First-principles data

FePt (Pmma) / DFT (PBEsol) / ΔHf -0.19 eV atom⁻¹ [expt.: FePt (P4/mmm): formation enthalpy -46 kJ/mol (high-temperature direct synthesis calorimetry)]
CuBaSbSe₃ (P2₁/m) / DFT-LDA (remark: doubtful: it includes the strain energy of another functional's geometry) / ΔHf -0.84 eV atom⁻¹
LiYPtPb (F-43m) / MS2 / ΔHf -0.79 eV atom⁻¹
Rb₂Cs₂TeHI (Imm2) / DFT (PBEsol) / ΔHf -0.96 eV atom⁻¹